DFT results

DFT (r2SCAN) run on monoclinic Ge2Sb2Se5 (space group Cm, No. 8), +1.5% uniaxial strain along [100] (remark: doubtful: the cells may differ in a second way, such as a distortion that only some of them made, so their differences needn't come from the stated change) finished: V/N = 26.7 Å3/atom
DFT (r2SCAN) run on tetragonal Al3Nb4 (space group I4/mmm, No. 139) finished: V/N = 17.4 Å3/atom
PET-MAD-S 1.6 (machine-learned potential) run on alpha-quartz GeO2 (space group P3121, No. 152), +0.75% uniaxial strain along [1-100] finished: V/N = 13.7 Å3/atom [expt.: unstrained GeO2 (P3121): volume 13.54 Å³/atom (298 K, diffraction)]
SevenNet-0 (machine-learned potential) run on RbCaF3 (space group Pm-3m) finished: V/N = 18.5 Å3/atom [expt.: volume 17.56 Å³/atom (diffraction)]
DFT (PBEsol) run on tetragonal Al2Ir3Ta (space group P4/mmm, No. 123), at 5 GPa finished: V/N = 13.8 Å3/atom
rigid-ion Morse (force field) run on orthorhombic O8SiSnZr2 (space group Imm2, No. 44) finished: V/N = 11.5 Å3/atom
DFT (PBEsol) run on rhombohedral KS2Sm (space group R-3m, No. 166) finished: V/N = 26.3 Å3/atom [expt.: volume 26.78 Å³/atom (293 K, diffraction)]
DFT (PBEsol) run on trigonal CdF6Zr (space group P-31c, No. 163), -0.5% biaxial strain in the (0001) plane finished: V/N = 16.2 Å3/atom
DFT (r2SCAN) run on monoclinic Mo3Ni4S16W (space group C2, No. 5) finished: V/N = 16.5 Å3/atom
mBEEF run on rhombohedral AsAuKLi (space group R3m, No. 160) finished: V/N = 25.0 Å3/atom
DFT (r2SCAN) run on monoclinic HNaSe (space group P21/m, No. 11) finished: V/N = 19.3 Å3/atom
DFT (PBEsol) run on triclinic CuO8P2Zn2 (space group P-1, No. 2), -1.2% biaxial strain in the (100) plane finished: V/N = 11.0 Å3/atom